niningerite (magnesium sulphide) / r2SCAN / highest phonon at Γ with LO-TO splitting: 407 cm⁻¹ / LO phonon at Γ: 407 cm⁻¹; vs experiment: zone-centre LO phonon 430 cm⁻¹ (NaCl type)
SrZrO3 (SZO) (Pnma), using the r²SCAN-relaxed structure / r2SCANh / theoretical least direct gap: 5.17 eV
omeiite (OsAs2) (Pnnm) / MS2 / lattice constant a: 5.395 Å / lattice constant b: 6.167 Å / lattice constant c: 2.994 Å; vs experiment: a = 5.412, b = 6.19, c = 3.013 Å (on the paper's own axes)
RbOs2O6 (Fd-3m) / PBE+D3 / net magnetic moment: 0.00 μB/atom
Ga3Ge2O10Pr3S3 (P-62c) / r2SCANh (remark: 4f levels left out) / theoretical band gap: 4.53 eV
YLF (yttrium lithium fluoride) / PBE0 / bulk modulus: 85 GPa; vs experiment: bulk modulus 81 GPa (Voigt average of ultrasonic elastic constants)
cubic Laves phase LaPt2 / revPBE / lattice constant a: 7.903 Å; vs experiment: a = 7.755 Å (diffraction)
P2S8Zn3 (P-4n2), using the r²SCAN-relaxed structure / HISS / theoretical least direct gap: 3.96 eV; vs experiment: band gap 3.12 eV (optical)
rhombohedral bismuth iodide / r2SCAN / lattice constant a: 7.702 Å / lattice constant c: 21.708 Å; vs experiment: a = 7.516 Å (BiI3 type)
Na2CdGe2S6 (Cc), on the r2SCAN structure / GLLB-SC / theoretical least direct gap: 4.15 eV
chalcopyrite zinc tin phosphide (I-42d) / HSE06+D3 (remark: without LO-TO splitting) / highest zone-center phonon frequency: 379 cm-1
HgS8Sb4 (C2/c) / MS2 / lattice constant a: 21.895 Å / lattice constant b: 3.938 Å / lattice constant c: 30.376 Å / cell angle β: 103.80 degrees
SrB4O7 (Pmn21) / PBE+D3 / theoretical band gap: 7.29 eV; vs experiment: optical gap 10.33 eV (orthorhombic Pmn21, optical absorption edge)
Ba2SmInSe5 (Cmc21), on the r2SCAN+rVV10 structure / G₀W₀@r2SCAN (remark: 4f levels left out) / theoretical band gap: 2.43 eV
YAl2 (Fd-3m) / r2SCAN+rVV10 / elastic constant C33: 192 GPa / elastic constant C44: 64.1 GPa / elastic constant C66: 64.1 GPa
BaTe4O9 (C2/c) / PBE / formation energy: -1.34 eV/atom
hcp Hf (P63/mmc) / HSE06 / isotropic shear modulus: 72.1 GPa / isotropic Young's modulus: 178 GPa / isotropic Poisson's ratio: 0.233 / elastic constant C11: 204 GPa / elastic constant C12: 67.7 GPa / elastic constant C13: 60.4 GPa; vs experiment: shear modulus 56 GPa (hcp), Young's modulus 138 GPa (hcp, 294 K), Poisson's ratio 0.289 (hcp), C11 188.1 GPa (hexagonal, single crystal, 298 K), C12 75.7 GPa (hcp, single crystal, 173 K, contains 4.1 mass% Zr), C13 66.1 GPa (α, hcp, single crystal, 298 K, adiabatic)
CaB6 (calcium hexaboride) (Pm-3m) / LDA / bulk modulus: 159 GPa; vs experiment: bulk modulus 170 GPa (powder, synchrotron XRD in a diamond anvil cell at room temperature)
ε-iron monosilicide / LAK (remark: in its own antiferromagnetic order) / net magnetic moment: 0.00 μB/atom; vs experiment: FeSi (phase not stated): saturation moment per atom 0.1 μB (5 K, disordered alloy, per Fe atom, magnetisation measurements)
orthorhombic FeLuO3 / r2SCAN+U / spin moment of Fe: 3.93 μB; vs experiment: FeLuO3 (P63cm): ordered moment 2.84 μB (for Fe, at 6 K, by neutron diffraction, on a bulk sol-gel sample)
rutile nickel(II) fluoride (P4_2/mnm) / revPBE+D3 (remark: D3 may have made this false) / longitudinal speed of sound: 5.77 km/s / transverse speed of sound: 2.79 km/s / Debye temperature: 401 K; vs experiment: longitudinal speed of sound 6.147 km/s (rutile, 300 K, isotropic Hill average from single-crystal elastic constants, ultrasonic pulse), transverse speed of sound 3.088 km/s (rutile, 300 K, isotropic Hill average from single-crystal elastic constants, ultrasonic pulse), Debye temperature 459 K (single crystal, from elastic constants)
Ba3Se7Th (Imm2) / HSEsol / lattice constant a: 5.774 Å / lattice constant b: 12.394 Å / lattice constant c: 9.473 Å
CsS2Sb (P2_1/c) / HSE06 / volume: 34.8 Å³/atom; vs experiment: volume 32.64 Å³/atom (diffraction)
wolframite-type MgWO4 (P2/c) / optB86b-vdW (remark: without LO-TO splitting) / highest zone-center phonon frequency: 898 cm-1; vs experiment: highest zone-centre phonon 916.8 cm⁻¹ (wolframite, 298 K, highest Raman-active mode, Ag; infrared modes not listed, Raman spectroscopy)